Pb₇SSe₄Te₂ (R-3m) by MACE-MPA-0 (machine-learned potential) => formation energy -0.52 eV/atom
Ti2VSSe5 (P3m1) by r²SCAN+D3(BJ) => net magnetization 0.12 Bohr magnetons per atom
C6Br3I3 (C2/c) by rev-vdW-DF2 => me* 0.49 m0
OsKOCl₄ (C2/m), ε_[010] = +1.6%, uniaxial by HSE06+D3(BJ) (remark: doubtful: the k-mesh, or the interpolation on it, may be too coarse) => max. atomic spin moment ms 0.750 μB
SnRh (R-3m) by PET-MAD-S 1.6 (machine-learned potential) => V/N 17.9 Å³/atom [experiment: SnRh (P213): volume 16.90 Å³/atom (diffraction)]
Au₃Pt₄Cr (I4/mmm) by r2SCAN => net magnetization 0.45 Bohr magnetons per atom
Ni₃CoSe₄ (P-43m) by r2SCAN => elastic stiffness coefficient c44 21.20 GPa, max. atomic spin moment ms 1.670 μB, orbital part of the moment on the most strongly magnetic element 0.063 μB, polycrystalline Poisson's ratio ν (Hill average) 0.304, speed of sound (longitudinal, polycrystalline) 3.683 km s⁻¹, vt (polycrystal) 1.954 km s⁻¹
WVSe₂Te₂ (P-6m2) by rev-vdW-DF2 => density of electronic states g(E) within roughly 0.2 eV on either side of the Fermi level 0.364 states/eV per atom, spin polarization around the Fermi energy -7.37 %, max. atomic spin moment ms 0.798 μB
CuCo₃ (P-6m2), (0001) biaxial strain, ε = +1.6% by LDA => net magnetization 1.14 Bohr magnetons per atom
chromium monoxide (P4₂/mmc), (001) biaxial strain, ε = -1.6% by HSE06 => max. atomic spin moment ms 3.398 μB
Ga₃SbAs₂ (I-4m2) by HSE06 => calculated minimum vertical band gap 0.904 eV
Ba2Sc2O5 (P4/mmm) by HSE06 => V/N 15.7 Å³/atom
Cd4Sn2S3Se3 (Cm) by PBEsol => bulk modulus 67 GPa
RhIrMnV (Pmmm) by optB88-vdW (remark: doubtful) => density of electronic states g(E) within roughly 0.2 eV on either side of the Fermi level 0.837 states/eV per atom, ⟨vF⟩ 4.231 10⁵ m/s, spin polarization around the Fermi energy -31.69 %, max. atomic spin moment ms 2.095 μB
ordered Fr₂MgSe₁.₅S₀.₅ (Cm) by r2SCAN => V/N 38.2 Å³/atom
C₁₄H₈N₂ (P2₁), pressure: 3 GPa by SCC-DFTB+LJ (tight binding) (remark: doubtful: this method may have relaxed the cell to another structure than the given one) => me* 6.79 m0
Al₃CuIn₃Ge₂ (P-62m) by MS-PBEl => formation energy 0.04 eV/atom
ZnTl₂F₄ (I4/mmm), (001) biaxial strain, ε = -1% by PET-MAD-S 1.6 (machine-learned potential) => V/N 16.5 Å³/atom
NbZr₂Sb (P4/mmm) by PET-OMat-S (machine-learned potential) => bulk modulus 115 GPa
ordered GaTe₀.₅Se₀.₅ (Ima2), ε_biax = +3% in the (001) plane, all other strains zero by GW (G0W0@HSE06) => calculated VBM–CBM gap 0.89 eV [experiment: GaTe0.5Se0.5 (alloy, monoclinic, C2/m): band gap 1.8 eV (nanostructure, photoluminescence)]
HgCaGe (Pnma) by PBEsol (remark: doubtful) => 589 nm refractive index 4.146, 589 nm extinction coefficient 3.857
ordered Mg₀.₂₅Cd₀.₇₅Se₀.₅Te₀.₅ (Cmm2) by PBEsol => mh* (harmonic average over directions) 0.218 m0, median energy of optical transitions 4.528 eV
Zn₂CoMn (I4/mmm), pressure: 6 GPa by PBEsol => relative volume variation -3.766 %
In5N4P (I-4m2) by MS2 => calculated VBM–CBM gap 0.00 eV
Al₅AgCu₄ (P4/mmm) by AM05 => density of electronic states g(E) within roughly 0.2 eV on either side of the Fermi level 0.320 states/eV per atom
Cd₃SnSeTe₃ (Amm2) by HSE06 => calculated VBM–CBM gap 0.54 eV
ordered MoIn₀.₅Ga₀.₅O₄ (Imm2), sheared by +4.5% between the [001] and [010] axes by HSE06 => net magnetization 0.17 Bohr magnetons per atom
Sn₂Mn₃ (Pnma), ε_biax = -2.25% in the (001) plane, all other strains zero by HSE06 => density of electronic states g(E) within roughly 0.4 eV on either side of the Fermi level 0.375 states/eV per atom, spin polarization around the Fermi energy -14.04 %, max. atomic spin moment ms 4.286 μB [experiment: unstrained Sn2Mn3 (Pnma): ordered moment 2.3 μB (powder, for Mn, neutron diffraction at low temperature)]
AgKO₂ (Pmmm), (001) biaxial strain, ε = -2% by PBEsol => calculated minimum vertical band gap 1.215 eV
LiYO₂ (P6₃/mmc) by PBEsol => mh* (harmonic average over directions) 1.325 m0
Cd3S2Te (Cm), Cm order by optB88-vdW (remark: doubtful: it includes the strain energy of another functional's geometry) => E − E(Imm2 ordering) 0.007 meV per atom
RuAu7 (Fm-3m) by PET-OMat-S (machine-learned potential) => V/N 17.4 Å³/atom